Computed values

formula & symmetry & case & functional & remark & result & lab value \\
\hline
Pd8Sn3 & C2/m & - & SevenNet-0 (machine-learned potential) & doubtful: it relaxed to a cell whose proportions differ from the given one's by over 8%; without LO-TO splitting & ω_max(Γ) 161 cm⁻¹ & - \\
Nb2Se & P4/nmm & +2% biaxial strain in the (001) plane & GFN1-xTB (tight binding) & doubtful: it relaxed to a cell whose proportions differ from the given one's by over 8% & D(E) averaged from about 0.2 eV below to about 0.2 eV above EF 1.456 states/eV per atom; energy relative to the unstrained structure 6.440 meV per atom; mean in-plane stress (negative in compression) 2.490 GPa & - \\
LaCuIn & P63/mmc & - & PET-MAD-S 1.6 (machine-learned potential) & doubtful: the cell's symmetry or starting geometry may have kept it from a lower structure & formation energy from the elements -0.43 eV per atom & - \\
Ag4AuCuSn4 & Pm & +0.5% biaxial strain in the (100) plane & PBEsol & - & calculated bandgap energy 0.00 eV & - \\
VO2 (vanadium dioxide) & Fm-3m & - & PBEsol & - & compression modulus 285 GPa & VO2 (monoclinic M1, P21/c): bulk modulus 194 GPa (single crystal, 300 K, single-crystal XRD equation of state) \\
CoCu & Pm-3m & - & PBEsol+SOC & - & magnetization M 0.72 μ_B/atom & - \\
CeK3S8Sb2 & P2_1/c & - & HSE06 & - & calculated bandgap energy 2.72 eV & - \\
AsPdSbSrZn & P4/nmm & - & vdW-DF & doubtful: it includes the strain energy of another functional's geometry & formation energy from the elements -0.58 eV per atom & - \\
Mn2P2Y & I4/mmm & - & PBEsol & - & D(E) averaged from about 0.2 eV below to about 0.2 eV above EF 0.770 states/eV per atom; near-EF spin polarization -34.47 %; maximum site-projected spin moment 0.732 Bohr magnetons; magnetocrystalline anisotropy energy (MAE, easy axis positive) 0.002 meV per atom; magneto-crystalline anisotropy energy (MAE) per volume (positive values favour an easy axis) 0.022 MJ/m³; orbital magnetic moment of the most magnetic element 0.005 Bohr magnetons & - \\
BaAu2O2 & I41/amd & - & PBEsol & - & harmonic average of the effective mass of holes over crystal directions 0.362 m_0 & - \\
FeO6Sc3 & Cmc2_1 & - & GW (G0W0 from r²SCAN) & not the ground state & lowest photon energy hν with α ≥ 10 μm⁻¹ 4.979 eV; optical reflectance for 589 nm light 12.39 %; RI at 589 nm 2.087; k at 589 nm 0.000; RI at 193 nm 2.449; k at 193 nm 0.716 & - \\
BaCd2P2 & P-3m1 & +3% biaxial strain in the (11-20) plane & PBEsol & - & calculated direct gap Eg,dir 0.449 eV & unstrained BaCd2P2 (P-3m1): band gap 1.51 eV (extrapolated with Varshni's formula, for 0 K, by photoluminescence) \\
MoNb2ReTe8 & P3m1 & - & r2SCAN & - & D(E) averaged from about 0.4 eV below to about 0.4 eV above EF 0.402 states/eV per atom; near-EF spin polarization -4.65 %; maximum site-projected spin moment 0.623 Bohr magnetons & - \\
Pb3Hg2ZnTe6 & Cm & - & PBEsol & - & harmonic average of the effective mass of holes over crystal directions 0.574 m_0 & - \\
Al4Pt2Ti & R-3m & - & PBEsol & - & formation energy from the elements -0.86 eV per atom & - \\
X2 phase yttrium orthosilicate & - & +1.5% biaxial strain in the (010) plane & r2SCAN & doubtful & harmonic average of the effective mass of holes over crystal directions 2.006 m_0 & - \\
MoSSe3Ti & Pm & on the lattice of HfTiSSe3 & HSE06 & - & maximum site-projected spin moment 1.759 Bohr magnetons & - \\
S2ScSr & R-3m & - & HSE12s & - & average volume per atom 21.5 Å³ per atom & - \\
CGaTi3 & Pm-3m & - & PBEsol+DMFT & - & maximum PM-phase persistent d-shell moment 0.127 Bohr magnetons; largest instantaneous d-shell magnetic moment 1.598 Bohr magnetons; ratio of the quasiparticle effective mass to the band mass 1.204 & - \\
AsGa4NP2 & Pm & - & PET-OMAD-S (machine-learned potential) & - & Debye temperature (elastic) 393.9 K & - \\
Fe2Sb3 & R-3c & +1.5% biaxial strain in the (0001) plane, other dimensions held & r²SCAN+rVV10 & - & magnetization M 0.91 μ_B/atom & - \\
As3Mg2Ni10P & C2 & -1.5% biaxial strain in the (010) plane & HSE06 & - & calculated bandgap energy 0.00 eV & - \\
N (nitrogen) & P4_2/mnm & - & HSE06+D3(BJ) & - & calculated direct gap Eg,dir 9.058 eV; harmonic average of the effective mass of holes over crystal directions 4.271 m_0 & N2 (Pa-3): optical gap 8.5 eV (film, 6 K, VUV absorption) \\
Cu8GeSn & P422 & -0.5% uniaxial strain along [110] & r2SCAN & - & D(E) averaged from about 0.2 eV below to about 0.2 eV above EF 0.239 states/eV per atom; energy relative to the unstrained structure 0.141 meV per atom; σ (uniaxial, tension positive) -0.531 GPa & - \\
BaFS2Sb & P2_1/c & - & r²SCAN+D3(BJ)-ATM & - & electron effective mass m* 0.57 m_0 & - \\
F5PdSr & Immm & on the lattice of CaPdF5 & r2SCAN & - & mean NN distance 1.985 Å; mean distance between the strontium site and the 6 closest atoms 2.354 Å & - \\
MnPd2Li & Fm-3m & - & PBEsol & - & magnetization M 1.11 μ_B/atom & - \\
Cl6Cs2HgPb & I4/mmm & - & PBEsol & - & calculated bandgap energy 1.07 eV & - \\
Mg2N3Sb & C2/c & - & HSE06 & - & average volume per atom 12.6 Å³ per atom & - \\
B2CoGaO6 & R-3 & spins alternating (10-10) planes & SOGGA11 & - & maximum site-projected spin moment 0.000 Bohr magnetons & - \\
AgVI4 & C2 & - & MACE-MPA-0 (machine-learned potential) & - & Hill shear modulus 2.20 GPa; E_VRH 5.54 GPa; frequency of the highest optical mode at Γ in the computed cell 256.2 cm⁻¹; VRH Poisson's ratio 0.259; longitudinal acoustic velocity (polycrystalline average) 1.278 km/s; vt (polycrystal) 0.730 km/s & - \\
AuPd & Imma & - & PBEsol & - & configurational energy (R-3m ordering taken as zero) -8.733 meV per atom & - \\